formula	symmetry	case	functional	remark	result	measured
ordered Sc₀.₆In₀.₂Al₀.₂N	Imm2, orthorhombic	(010) surface, 9.0 Å film	revTPSS	-	EA 2.93 eV	-
InGaAlP₃	P3m1, trigonal	(112̄0) surface, 7.9 Å film	PBEsol	-	surface energy σ 0.78 J/m^2	-
Janus PtSSe	P3m1, trigonal	2D sheet, 4 layers	PBE+D3(BJ)	-	cleavage energy 0.75 J/m^2	-
Pt₃SSe₅	P31m, trigonal	2D sheet, 3 layers	r2SCAN	doubtful	ionization potential 5.12 eV	-
Pd	Fm-3m	(111) surface, 11.4 Å film	PBEsol	-	work function Φ 5.35 eV	work function = 5.55 eV ((111) face)
Fe₃Co₄	I4mm, tetragonal	-	MACE-MPA-0 (machine-learned potential)	-	ΔHf 0.00 eV atom⁻¹	-
Zn₇Hg₂S₃Te₆	Cm, monoclinic	-	r²SCAN0	doubtful: it includes the strain energy of another functional's geometry	mixing energy relative to Hg₃STe₂ and Zn₃STe₂ in the P3m1 structure 7.276 meV atom⁻¹	-
TeO₂	P4₃2₁2, tetragonal	(100) surface, 9.6 Å film	HSE06	-	computed minimum direct band gap 3.935 eV	bulk TeO2 (alpha-TeO2 (paratellurite), P41212): smallest direct gap = 3.79 eV (powder, diffuse reflectance spectroscopy)
ordered Sn₀.₅Ge₀.₅Sb₂Te₄	-	2D sheet	LDA	doubtful	ionization potential 4.66 eV	-
CdHgZn3S5	R3m	(11-20) surface, 5.9 Å film	PBEsol	-	mean nearest-neighbour (NN) spacing 2.330 Å; slab thickness between the outermost nuclei 4.547 Å; separation of the closest pair of atoms 2.240 Å	-
ordered In₀.₂₅Al₀.₇₅N	P3m1, trigonal	neutral Oᵢ, 32-atom cell, from the pure elements	PBE+D3(BJ)	doubtful: it includes the strain energy of another functional's geometry	formation enthalpy 0.60 eV	-
ordered Hg₀.₂Zn₀.₈S	R3m, rhombohedral	(112̄0) surface, 5.8 Å film	PBEsol	-	mean nearest-neighbour (NN) spacing 2.289 Å; slab thickness between the outermost nuclei 4.584 Å; separation of the closest pair of atoms 2.243 Å	-
ordered ZnS₀.₈Se₀.₂	Cm, monoclinic	(010) surface, 5.7 Å film	PET-OMAD-S (machine-learned potential)	-	surface energy σ 0.51 J/m^2	-
ordered Sn₀.₂Ge₀.₈	C2/m, monoclinic	-	r2SCAN	-	DOS near EF (about ±0.4 eV) 0.033 states/eV per atom	-
fcc Rh	-	(111) surface, 4.4 Å film	PBEsol	-	work function Φ 5.31 eV	work function = 5.4 eV (fcc, (111) face)
geikielite (MgTiO₃)	-	-	r2SCAN	-	ΔHf -3.24 eV atom⁻¹	formation enthalpy = -3.26 eV/atom (298 K, Kubaschewski's thermochemical tables)
Hf₂TaC₃	P3̄m1, trigonal	(101̄0) surface, 8.3 Å film	r2SCAN	doubtful: it includes the strain energy of another functional's geometry	surface energy σ 3.85 J/m^2	-
ordered Na₀.₅Li₀.₅NbO₃	R3, rhombohedral	Mn_Li, 1 in 4	PBEsol	-	a-axis lattice constant 5.347 Å; lattice constant c 13.77 Å; average bond length at the dopant site (6 nearest neighbors) 2.210 Å; per-atom volume change ΔV/V0 0.183 %	-
Zr₂O₂TeS	P2₁, monoclinic	-	r2SCAN	-	ΔHf -2.47 eV atom⁻¹	-
PbBr₂	P6₃mc, hexagonal	-	LDA	-	computed VBM–CBM gap 2.22 eV	PbBr2 (Pnma): band gap = 4.23 eV (from exciton spectrum)
K₂PbPCl	Cmmm, orthorhombic	-	r2SCAN	doubtful: the k-mesh, or the interpolation on it, may be too coarse	mean atomic volume 33.5 Å^3/atom	-
LuScO₃	P3m1, trigonal	(112̄0) surface, 6.9 Å film	LDA	-	EA 2.07 eV	-
WMoSSe3	P3m1	neutral Se-on-W antisite, under -2% of biaxial strain in the (0001) plane, 24-atom cell	PBE+D3(BJ)	-	computed largest Eg near the Fermi energy 0.394 eV; computed HOMO-LUMO energy gap ΔEHL 0.000 eV	-
Mg2CdO3	I4/mmm	-	PBEsol	-	mean atomic volume 10.8 Å^3/atom	-
MoSeTe	P6₃mc, hexagonal	-	rVV10	-	ΔHf -0.37 eV atom⁻¹	-
argutite (GeO₂)	-	(001) surface, 5.8 Å film	rigid-ion Morse (force field)	-	surface energy σ 1.75 J/m^2	-
ordered Si₀.₂₅Ge₀.₇₅	P4̄m2, tetragonal	neutral Cuᵢ, 32-atom cell, Si-rich	PET-OMat-S (machine-learned potential)	-	formation enthalpy 1.48 eV	-
ordered WS₀.₅Se₁.₅	C2/m, monoclinic	-	LDA	-	mean atomic volume 19.1 Å^3/atom	-
ordered Ge₀.₅Si₀.₅P	Cm, monoclinic	(010) surface, 6.9 Å film	PBEsol	-	mean nearest-neighbour (NN) spacing 2.254 Å; slab thickness between the outermost nuclei 6.368 Å; separation of the closest pair of atoms 2.200 Å	-
In₃PSb₂	Imm2, orthorhombic	-	PBEsol	-	a-axis lattice constant 4.443 Å; lattice constant b 13.34 Å; lattice constant c 6.271 Å; density 5.531 g/cm^3; mean nearest-neighbour (NN) spacing 2.636 Å; separation of the closest pair of atoms 2.545 Å	-
PtPdSi2	Pmn21	(100) surface, 5.3 Å film	PBEsol	-	DOS near EF (about ±0.2 eV) 0.417 states/eV per atom	-
AgInCr₂O₈	I4̄, tetragonal	neutral Ag_Cr (site 2 of 2), 24-atom cell	PBE	doubtful	average outward movement of the atoms coordinating the defect site 0.337 Å; largest displacement of a host atom 0.593 Å	-